Task: estimate the GGA-PBEsol result for monoclinic ordered KCl0.5Br0.5 (C2/m) (under +4.5% shear between [100] and [010]).
Answer: directional harmonic mean hole mass ⟨1/mh*⟩⁻¹ 1.543 mₑ, total energy per atom referenced to zero strain 3.126 meV atom⁻¹ and shear stress σs 0.681 GPa

Q: What does GGA-PBE give for delta′-Ti2N (I4_1/amd) (biaxial ε∥ = -0.75%, (001) plane)?
A: The volume is 12.6 Å³ per atom.
Measurements on unstrained Ti2N (I41/amd) find a volume of 12.58 Å³/atom (diffraction).

Task: estimate the DFT-LDA result for Cd4ZnO5 (I4/mmm) (remark: doubtful).
Answer: DOS within ~0.2 eV of EF 0.052 states/eV per atom

Q: What does SevenNet-l3i5 (machine-learned potential) give for MAX-phase Ti2CGe (+2% axial strain in the [0001] direction)?
A: The volume is 13.6 Å³ per atom.

Task: estimate the SevenNet-0 (machine-learned potential) result for RbNaH2O2 (Pm) (-3% uniaxial strain along [001]).
Answer: volume 16.9 Å³ per atom

Q: What does mBJ give for tetragonal ordered Zr0.5Hf0.5O2 (P4/mmm)?
A: The calculated E_gap is 4.72 eV.

Task: estimate the PBEsol0 result for 2H-WSe2 (P63/mmc) (at 0.5 GPa).
Answer: calculated Eg (direct) 2.892 eV
In the lab, WSe2 (P63/mmc) at ambient pressure shows a smallest direct gap of 1.69 eV (0 K, reflectance of the A exciton).

Task: estimate the revPBE result for rock-salt TaC.
Answer: volume 11.3 Å³ per atom
Measurements on it find a volume of 11.04 Å³/atom (diffraction).

Q: What does GGA-PBE give for monoclinic In2Ag3Sn2 (C2/m) (under +2.25% shear between [100] and [010])?
A: The DOS within ~0.2 eV of EF is 0.341 states/eV per atom, the total energy per atom referenced to zero strain is 0.130 meV atom⁻¹ and the shear stress σs is 0.158 GPa.

Task: estimate the r²SCAN result for Ni (Im-3m).
Answer: DOS within ~0.2 eV of EF 1.103 states/eV per atom, mean carrier speed at the Fermi energy 3.884 10⁵ m/s, spin polarization near EF -71.77 % and largest local magnetic moment (spin contribution) 0.626 μ_B
Experimentally, Ni (Fm-3m) has an ordered moment of 0.62 μB (for Ni, neutron scattering).

Task: estimate the GGA-PBE result for orthorhombic TiPtSi (Pnma) (biaxial ε∥ = +1.2%, (100) plane).
Answer: volume 15.2 Å³ per atom

Task: estimate the HSE06@PBE result for monoclinic Y2GeSiO7 (Pm) (biaxial ε∥ = +2%, (001) plane).
Answer: calculated E_gap 5.88 eV

Task: estimate the GGA-PBE result for orthorhombic W4Mo3 (Fmm2) (biaxial ε∥ = -1%, (001) plane).
Answer: calculated E_gap 0.00 eV

Task: estimate the r²SCAN result for monoclinic Cu2InGaO4 (C2/m) (-2% axial strain in the [001] direction).
Answer: longest Ga bond length in the first coordination shell 2.041 Å and average transverse strain 0.529 %

Task: estimate the GGA-PBE result for rhombohedral Mg2CaHgS4 (R3m).
Answer: volume 20.2 Å³ per atom

Q: What does GGA-PBEsol give for rhombohedral ScGa2AlO6 (R3)?
A: The calculated density is 5.181 g/cm3, the avg. NN distance rNN is 1.922 Å, the unit-cell parameter a is 5.021 Å, the cell parameter along the c axis is 13.54 Å and the avg. NN distance at the Sc site (6 neighbors) is 2.113 Å.

Task: estimate the GGA-PBEsol result for orthorhombic ordered Ge0.5Si0.5O2 (Cmmm) (+1.2% axial strain in the [001] direction).
Answer: volume 8.7 Å³ per atom

Task: estimate the WC result for rhombohedral Li2CdZnF6 (R3).
Answer: volume 11.1 Å³ per atom

Q: What does RPBE give for trigonal Li2ZrF6 (P-31m) (biaxial ε∥ = +0.5%, (0001) plane) (remark: doubtful)?
A: The directional harmonic mean hole mass ⟨1/mh*⟩⁻¹ is 2.257 mₑ.

Task: estimate the DFT-LDA result for Hf2NTe (Pmm2).
Answer: calculated E_gap 0.00 eV

Task: estimate the GGA-PBE result for orthorhombic BaSrHfZrO6 (Pmmm).
Answer: calculated density 6.676 g/cm3, avg. NN distance rNN 2.262 Å, unit-cell parameter a 4.186 Å, b 5.923 Å, cell parameter along the c axis 5.925 Å and avg. NN distance at the Zr site (6 neighbors) 2.099 Å

Task: estimate the HSE06@PBE result for rhombohedral Cs2Tl2I3Cl3 (R3m) (+1% equibiaxial strain in (0001), other strain components zero).
Answer: calculated Eg (direct) 1.713 eV

Q: What does GGA-PBE give for orthorhombic Mo3Ru5 (Pmm2)?
A: The DOS within ~0.2 eV of EF is 1.062 states/eV per atom.

Task: estimate the GGA-PBEsol result for CsPt2S3 (R-3m).
Answer: enthalpy of formation -0.74 eV atom⁻¹